## Mo3O8F2 (P1)
r2SCAN results
magnetic moment: 0.00 μB per atom

## Ca3FeN3 (calcium iron nitride) (P6_3/m), (10-12) surface
r2SCAN results
work function: 2.29 eV

## Ru2ZnGa4Ge (ruthenium zinc gallium germanide) (P4_2/m)
HSE06 results
magnetic moment: 0.00 μB per atom

## Sr3Bi4O9 (strontium bismuth oxide) (Cc), temperature: 300
r2SCAN results
lattice thermal conductivity along c at 300 K by the Boltzmann equation in r2SCAN: 0.90 W/(m K)

## Cs2HgSnTe4 (cesium mercury tin telluride) (Fddd)
r²SCAN+rVV10 results
density: 5.43 g/cm³
energy above competing phases: 22 meV/atom
cohesive energy: 2.68 eV/atom

## AlSbTe3 (R3m)
HSE06+D3 results
calculated least direct gap: 1.38 eV
density: 5.71 g/cm³
energy above competing phases: 66 meV/atom

## intermetallic Ba3Bi4 (Fdd2), temperature: 600, bands: hse06, doping: 20
Boltzmann transport at a constant relaxation time (r²SCAN's bands fitted to HSE06's, with spin-orbit coupling) results
Seebeck coefficient with 10²⁰ electrons per cm³ at 600 K from the bands alone: -141 μV/K
conductivity mass with 10²⁰ electrons per cm³ at 600 K: 0.52 mₑ
complexity factor with 10²⁰ electrons per cm³ at 600 K: 1.3
peak power factor with electrons at 600 K for 10 fs: 16.4 μW/(cm K²)
peak power factor with electrons at 600 K for 10 fs along the best axis: 19.1 μW/(cm K²)
ratio of the best axis's peak power factor with electrons at 600 K to the worst axis's at that doping: 1.6

## In8SbAs7 (F-43m)
r²SCAN+rVV10 results
formation energy: -0.33 eV per atom

## K6AlO3 (potassium aluminum oxide) (P-1)
r2SCAN results
width of the hyperbolic range of photon energy: 0.31 eV
chroma C*: 90
lightness L*: 86
redness a*: -2
yellowness b*: 90
least plasma energy over polarisations: 0.51 eV

## Ca5MgZn8O2N8 (P6_3mc)
r²SCAN with the gap of HSE06, with independent particles results
film's extinction coefficient k at 193 nm: 1.18
film's refractive index n at 193 nm: 2.21

## Li3BC2 (C2/m)
vdW-DF-cx results
magnetic moment: 0.00 μB per atom

## Ba2Ti2NF9 (P2)
r²SCANh results
calculated band gap: 4.48 eV

## ZrBeC (zirconium beryllium carbide) (P6_3/mmc)
r2SCAN results
bulk modulus: 214 GPa

## BP3O6N2(100) (P1)
r2SCAN results
remark: may be polar
surface energy: 1.16 J/m²

## CuBe3AlO5 (copper beryllium aluminum oxide) (P6_3mc)
r2SCAN results
lattice thermal conductivity along a at 300 K by the Boltzmann equation in r2SCAN: 109.53 W/(m K)
lattice thermal conductivity along b at 300 K by the Boltzmann equation in r2SCAN: 109.53 W/(m K)
lattice thermal conductivity along c at 300 K by the Boltzmann equation in r2SCAN: 49.29 W/(m K)
free path beyond which half of the heat is carried at 300 K by the Boltzmann equation in r2SCAN: 50.6 nm
mean lattice thermal conductivity with one isotope of each element at 300 K by the Boltzmann equation in r2SCAN: 92.40 W/(m K)
share of the heat-carrying phonons' scattering that is by four-phonon collisions at 300 K by the Boltzmann equation in r2SCAN: 4.8 %

## GeTe (P63mc)
r²SCAN+rVV10 results
volume: 33.7 Å³ per atom
lab value: GeTe (Fm-3m): volume 27.27 Å³/atom (diffraction)

## M'-erbium tantalate(010)
r2SCAN results
surface energy: 0.84 J/m²

## chalcopyrite zinc germanium arsenide(110)
r2SCAN results
ionization energy: 5.18 eV

## Hf4Sb5Te3 (Pmm2)
r2SCAN results
formation energy: -0.64 eV per atom

## intermetallic Cu5Zn4Al (P-3m1)
r2SCAN results
bulk modulus: 130 GPa

## Ta2Cr4Si5 (tantalum chromium silicide) (Ibam)
r2SCAN results
shear modulus: 131 GPa
Young's modulus: 314 GPa

## ZnAl2SnN4 (P-42m)
an optimally tuned hybrid with spin-orbit coupling results
calculated band gap: 3.14 eV

## Pb4HfTi3O12 (lead hafnium titanium oxide) (I4mm)
r2SCAN results
bulk modulus: 87 GPa

## SmHgW2O8 (P-1)
r²SCAN+rVV10 results
density: 7.46 g/cm³
energy above competing phases: 32 meV/atom